DFT results

At the mBEEF level, Al2In (Pmmn) shows a cell volume per atom of 20 Å³/atom.

Measurements on unstrained LuH2 (Fm-3m) find a highest zone-centre phonon of 1200 cm⁻¹ (powder, Raman spectroscopy). At the r²SCAN level, fluorite-type LuH2 (Fm-3m) (+4.5% shear strain between [001] and [110]) (remark: without LO-TO splitting) shows a highest phonon wavenumber at q = 0 (without LO–TO splitting) of 1239 cm⁻¹.

According to r2SCAN+SOC, InY₃Zn₂ (P4/mmm, #123) has an E_f of -0.5 eV per atom.

According to PBEsol+DMFT, Cu₂MnS₄Sb (I4̄2m, #121) has a max. long-lived d moment (PM state) of 4.308 μB and a maximum short-time (τ = 0) d-shell moment of 4.372 μB.